r2SCAN, Reuss's bound at 300 K run on fluorite CeO2 finished: compression modulus = 183 GPa [expt.: bulk modulus 204 GPa (fluorite, 300 K)]
HSE06+D3 run on pyrophanite (MnO3Ti) [R-3] (remark: D3 may have made this false) finished: volume = 10.6 Å3/atom [expt.: volume 10.89 Å³/atom (diffraction)]